Computed values

crystal	functional	mean atomic volume [Å³ per atom]	lab value
face-centered cubic Au	PET-OMAD-S (machine-learned potential)	16.9	volume 16.96 Å³/atom (diffraction)
alpha-CTa₂	RPBE	14.2	volume 13.77 Å³/atom (293 K, diffraction)
2H-Si	DFT-r2SCAN	20.2	Si (Fd-3m): volume 20.02 Å³/atom (298 K, diffraction)
3C-CSi	DFT-PBEsol	10.4	volume 10.35 Å³/atom (diffraction)